Simulation summary

1. ferroelectric LiNbO$_{3}$ [R3c], +2% [11$\bar{2}$0] uniaxial strain: HSE06@PBE computed lowest direct bandgap 5.379 eV; vs experiment: unstrained LiNbO3 (R3c): smallest direct gap 3.9 eV (single crystal, 298 K, direct transition)
2. Ni5Pd3 [I4/mmm]: DFT-PBE average DOS within approximately ±0.2 eV of the Fermi level 1.658 states/eV per atom, degree of spin polarisation around E$_{F}$ -80.59 %, max. atomic spin moment m$_{s}$ 0.855 Bohr magnetons
3. cubic CsPbF$_{3}$: DFT-PBEsol ρ 5.950 g/cc, avg. NN distance r$_{NN}$ 2.601 angstrom, a-axis length 4.803 angstrom, mean distance d$_{avg}$ of the 2 nearest atoms from the F site 2.402 angstrom; vs experiment: density 6 g/cm³, a = 4.803 Å (298 K, neutron powder diffraction)
4. HfTaN$_{2}$ [Pmmn]: PET-OMat-S (machine-learned potential) ΔE$_{f}$ -1.4 eV atom⁻¹
5. VTe$_{2}$, 2D form: WC (remark: doubtful) average DOS within approximately ±0.2 eV of the Fermi level 0.732 states/eV per atom, max. atomic spin moment m$_{s}$ 0.457 Bohr magnetons
6. FePtNi$_{2}$ [R$\bar{3}$m], +0.5% [0001] uniaxial strain: EAM (force field) atomic volume 12 Å³ per atom
7. ordered Sn$_{0.5}$Ge$_{0.25}$Si$_{0.25}$O$_{2}$ [Pm], +1.5% biaxial strain in (001), no Poisson relaxation: HSE06@PBE computed bandgap energy 3.0 eV
8. WMoRuB$_{2}$ [Cmmm]: SevenNet-l3i5 (machine-learned potential) lowest ω$_{opt}$(Γ) (< 0 if imaginary) 84.46 cm^-1
9. GeBiSbTe4, sheet, +2% uniaxial strain in its plane, at right angles to a shortest lattice vector: DFT (LDA) computed lowest direct bandgap 0.448 eV
10. Mg$_{2}$ZnO$_{3}$ [P$\bar{6}$m2], +0.5% (0001) biaxial strain: HSE06@PBE computed lowest direct bandgap 4.266 eV
11. TiBi2AlO6 [R-3]: DFT-PBEsol a-axis length 5.541 angstrom, c-axis lattice parameter 12.90 angstrom, ρ 8.552 g/cc, avg. NN distance r$_{NN}$ 2.027 angstrom, shortest center-to-vertex distance in the Ti coordination polyhedron 2.006 angstrom, distance from titanium to the furthest atom in its first coordination sphere 2.006 angstrom
12. HfSnSi$_{2}$O$_{8}$ [Immm]: DFT-PBE transverse wave speed c$_{T}$ in a polycrystalline solid 4.366 km/s, Debye temperature (elastic) 664.8 K
13. CsAu$_{2}$Br$_{3}$ [Cmcm], at the lattice parameters of CsAu$_{2}$I$_{3}$: optB88-vdW computed bandgap energy 1.4 eV
14. TaSiCSn [Pmm2], 10 GPa: DFT (r2SCAN) atomic volume 16 Å³ per atom
15. CSi$_{3}$ [P3m1]: DFT (r2SCAN) average DOS within approximately ±0.2 eV of the Fermi level 0.183 states/eV per atom, average Fermi velocity 5.149 10⁵ m/s
16. In7AlP6As2 [Pm]: DFT (LDA) mean distance d$_{avg}$ of the 4 nearest atoms from the Al site 2.419 angstrom
17. L12 NiAu$_{3}$ [Pm$\bar{3}$m]: PET-OMat-S (machine-learned potential) ΔE$_{f}$ 0.1 eV atom⁻¹
18. TaVO$_{5}$ [I4mm], 16 GPa: GLLB-SC computed lowest direct bandgap 1.727 eV
19. ordered GaAl$_{0.5}$In$_{0.5}$O$_{3}$ [Cm]: B3LYP computed lowest direct bandgap 4.234 eV
20. Ti$_{3}$VO$_{8}$ [Cm], -2% (001) biaxial strain: DFT-PBEsol max. atomic spin moment m$_{s}$ 0.596 Bohr magnetons, E(ε) − E(0) 10.20 meV atom⁻¹, mean in-plane stress σ$_{∥}$ (positive = tensile) -6.824 GPa
21. Ca$_{2}$RuTaO$_{6}$ [I4/m]: MACE-MPA-0 (machine-learned potential) atomic volume 12 Å³ per atom
22. NaAg$_{2}$BN$_{2}$ [I4/mmm]: DFT (LDA) computed bandgap energy 0.0 eV
23. ordered In$_{0.5}$Ga$_{0.5}$N [R3m]: PET-OMat-S (machine-learned potential) (remark: without LO-TO splitting) top zone-centre optical mode 621 cm^-1
24. ordered Ta$_{0.6}$Nb$_{0.4}$C [R$\bar{3}$m], -0.5% (0001) biaxial strain: PET-MAD-S 1.6 (machine-learned potential) E(ε) − E(0) 0.629 meV atom⁻¹, mean in-plane stress σ$_{∥}$ (positive = tensile) -1.726 GPa
25. ordered W$_{0.375}$Mo$_{0.625}$N [P$\bar{6}$m2], 2 GPa: DFT (r2SCAN) a-axis length 2.841 angstrom, c-axis lattice parameter 22.96 angstrom, ρ 11.83 g/cc, avg. NN distance r$_{NN}$ 2.155 angstrom, shortest center-to-vertex distance in the W coordination polyhedron 2.137 angstrom, distance from tungsten to the furthest atom in its first coordination sphere 2.255 angstrom
26. YGaAl$_{2}$N$_{4}$ [Pm]: HSEsol computed bandgap energy 3.3 eV
27. Ca$_{3}$ZnF$_{8}$ [Cmmm], -1.2% (100) biaxial strain: PBE+U (remark: doubtful: it includes the strain energy of another functional's geometry) E(ε) − E(0) 6.210 meV atom⁻¹
28. NiSi2 [Fm-3m], +2.4% biaxial strain in the (001) plane: GFN1-xTB (tight binding) atomic volume 15 Å³ per atom; vs experiment: unstrained NiSi2 (Fm-3m): volume 13.17 Å³/atom (diffraction)
29. AgAl [R-3m]: DFT-PBEsol average DOS within approximately ±0.2 eV of the Fermi level 0.322 states/eV per atom, average Fermi velocity 9.974 10⁵ m/s
30. ordered MnS$_{0.5}$Te$_{0.5}$ [R$\bar{3}$m], +1.2% [0001] uniaxial strain: DFT-PBEsol (remark: doubtful) average DOS within approximately ±0.2 eV of the Fermi level 0.270 states/eV per atom
31. Hf3TiO8 [P-4m2]: DFT-PBE (remark: doubtful: it includes the strain energy of another functional's geometry) ΔE$_{f}$ -3.2 eV atom⁻¹
32. YSc2AlN4 [C2/m], +2% biaxial strain in the (100) plane, other dimensions held: PET-OMat-S (machine-learned potential) E(ε) − E(0) 12.49 meV atom⁻¹, mean in-plane stress σ$_{∥}$ (positive = tensile) 8.072 GPa